When γ-CuTi-type TiAg (+2.25% uniaxial strain along [001], other dimensions held) is calculated with DFT (PBEsol), the electronic density of states near the Fermi level (within about 0.2 eV) is 0.547 states/eV per atom, the average Fermi velocity is 3.284 10⁵ m/s, the strain energy is 3.986 meV atom⁻¹ and the uniaxial stress σ (positive in tension) is 3.413 GPa.
When TiSi₂C₃ (I4̄m2, No. 119) is calculated with r2SCAN meta-GGA, the elastic modulus C13 is 135.9 GPa, the elastic modulus C33 is 343.6 GPa and the elastic modulus C44 is 83.08 GPa.
We ran DFT (PBE) on CoNiAs2 (P-3m1) (-1.6% uniaxial strain along [11-20]) and found that its calculated band gap Eg is 0.00 eV.
We ran r2SCAN meta-GGA on Sn₂C₃Si₃ (Cm, No. 8) (+2.25% uniaxial strain along [001]) and found that its largest C–ligand distance in the first coordination shell is 2.251 Å and its average transverse strain is -0.565 %.
We ran MACE-MPA-0 (machine-learned potential) on tetragonal Cu₂HgI₄ (+2.4% biaxial strain in the (100) plane, other dimensions held) and found that its strain energy is 4.083 meV atom⁻¹ and its average in-plane stress (tensile positive) is 0.744 GPa.
We ran r2SCAN meta-GGA on KBiZr₂O₆ (C2/m, No. 12) (+0.75% biaxial strain in the (010) plane) and found that its V/N is 18.5 A^3/atom.
When a two-dimensional (2D) nanosheet of MoS₂ (+0.5% uniaxial strain along a shortest lattice vector) is calculated with DFT (PBE), the CBM depth below vacuum is 4.28 eV.
When Hf₃MoSi₄ (Pm, No. 6) is calculated with DFT (PBE), the V/N is 16.4 A^3/atom.
We ran PET-MAD-S 1.6+D3(BJ) (machine-learned potential) on monoclinic InSe (C2/m, No. 12) (+3.6% biaxial strain in the (001) plane, other dimensions held) (remark: doubtful: it relaxed to a cell whose proportions differ from the given one's by over 8%) and found that its wavenumber of the lowest-lying optical phonon at the Brillouin zone centre (negative if imaginary) is 62.78 cm-1.
We ran DFT (PBE) on RuCo₅ (P2/m, No. 10) (-0.5% uniaxial strain along [010]) and found that its total magnetic moment per atom is 1.39 Bohr magnetons per atom.
When MgCdS₂ (P3m1, No. 156) (-3% uniaxial strain along [11-20]) is calculated with DFT (PBEsol), the strain energy is 3.549 meV atom⁻¹ and the uniaxial stress σ (positive in tension) is -1.549 GPa.
When a two-dimensional (2D) nanosheet of WS₂ is calculated with revPBE, the wavenumber of the lowest-lying optical phonon at the Brillouin zone centre (negative if imaginary) is 284.3 cm-1.
We ran DFT (PBEsol) on ZrTiO₄ (P2₁/m, No. 11) and found that its orientationally averaged effective hole mass (harmonic average) is 1.980 m₀.
When Pb₂ZrTiO₆ (I4/m, No. 87) is calculated with PW91, the calculated band gap Eg is 2.10 eV.
We ran SevenNet-0 (machine-learned potential) on Hf₂Ni₂Sn (P4/mbm, No. 127) (-0.5% uniaxial strain along [001]) and found that its strain energy is 0.069 meV atom⁻¹ and its uniaxial stress σ (positive in tension) is -0.263 GPa.
We ran PET-OMat-S (machine-learned potential) on MnCoPI (P3m1, No. 156) and found that its formation energy per atom is -0.08 eV atom⁻¹.
We ran DFT (PBEsol) on Mg₃ZnTe₄ (Cmmm, No. 65) (-1.5% uniaxial strain along [001]) and found that its strain energy is 1.396 meV atom⁻¹ and its uniaxial stress σ (positive in tension) is -1.167 GPa.
When W4S7Se (Pm) (-0.8% biaxial strain in the (001) plane) is calculated with PBE+D3(BJ), the V/N is 17.5 A^3/atom.
We ran DFT (PBE) on In₅Al₂PAs₆ (Imm2, No. 44) (-0.5% biaxial strain in the (001) plane) and found that its calculated minimum direct energy gap is 0.315 eV.
Experiment gives Pb2CO3Br2 (P4/mbm) at ambient pressure a volume of 19.67 Å³/atom (diffraction). When Pb2CO3Br2 (P4/mbm) (at 7.5 GPa) is calculated with PET-MAD-S 1.6 (machine-learned potential), the V/N is 17.6 A^3/atom.
We ran r2SCAN meta-GGA on Ba3Ni2MoO9 (P63/mmc) and found that its largest on-site spin moment is 1.160 μ_B.
We ran DFT (PBE) on cubic perovskite KMnF₃ (Pm3̄m, No. 221) and found that its calculated band gap Eg is 2.48 eV.
We ran rev-vdW-DF2 on CrCoCl₃Br₃ (R3, No. 146) and found that its largest on-site spin moment is 2.804 μ_B.
We ran DFT (PBE) on AlSb (Immm, No. 71) (remark: doubtful: it includes the strain energy of another functional's geometry) and found that its total energy per atom referenced to the zinc-blende (B3) structure is 257.9 meV atom⁻¹.